First-principles data

* SnGeO<sub>4</sub> (space group F-43m, No. 216), fixed TiGeO<sub>4</sub> cell: DFT (LDA) calculated VBM–CBM gap 3.2 eV
* CaRuO<sub>2</sub>S (space group P4/mmm, No. 123), fixed SrRuO<sub>2</sub>S cell: DFT-PBEsol (remark: doubtful) magnetic moment per atom 0.1 μB/atom
* Ge<sub>3</sub>Sb<sub>2</sub>Se<sub>3</sub>Te<sub>3</sub> (space group C2/m, No. 12): DFT-PBE cell parameter a 12.99 Å, cell length b 5.959 Å, c-axis lattice parameter 8.358 Å, crystal density 5.791 g/cc, ⟨d<sub>NN</sub>⟩ 2.849 Å, conventional unit cell angle β 106.6 deg
* Hg2STe (space group R3m), -0.75% uniaxial strain along [11-20]: optB88-vdW electronic density of states near the Fermi level (within about 0.2 eV) 0.090 states/eV per atom, total energy per atom referenced to zero strain 0.158 meV/atom, uniaxial stress σ (positive in tension) -0.215 GPa
* CdZnSe<sub>2</sub> (space group P3m1, No. 156): Stillinger-Weber (force field) Hill shear modulus 30.09 GPa, Hill Young's modulus E<sub>H</sub> 77.38 GPa, C<sub>11</sub> 112.2 GPa, C<sub>12</sub> 43.29 GPa, C<sub>13</sub> 34.60 GPa, C<sub>33</sub> 95.82 GPa
* BaHfN<sub>2</sub> (space group R3m, No. 160), biaxially strained by -2.4% in the (0001) plane: HSE06@PBE calculated VBM–CBM gap 2.8 eV [experiment: unstrained BaHfN2 (P4/nmm): band gap = 2.17 eV (polycrystal, optical absorption edge)]
* LiPd (space group P-6m2, No. 187), ε<sub>biax</sub> = +3% in the (10-10) plane, all other strains zero: DFT-PBEsol electronic density of states near the Fermi level (within about 0.2 eV) 0.342 states/eV per atom, average Fermi velocity 7.219 10⁵ m/s, total energy per atom referenced to zero strain 13.34 meV/atom, mean in-plane stress σ<sub>∥</sub> (positive = tensile) 5.196 GPa
* NaLiSb2Se4 (space group Pmm2), +2% uniaxial strain along [001]: PET-OMAD-S (machine-learned potential) total energy per atom referenced to zero strain 1.101 meV/atom, uniaxial stress σ (positive in tension) 0.628 GPa
* Ni3As (space group P63/mmc): DFT-r2SCAN calculated VBM–CBM gap 0.0 eV
* ZnCo2Ge (space group Fm-3m): DFT-PBEsol formation energy from the elements -0.2 eV atom⁻¹
* WN (space group P6<sub>3</sub>mc, No. 186): DFT-PBEsol (remark: doubtful) average Fermi velocity 4.010 10⁵ m/s
* Mo2GeSi3 (space group Amm2), +1.6% uniaxial strain along [100]: DFT-r2SCAN first-shell Mo bond distance (max.) 2.698 Å, mean transverse normal strain -0.204 %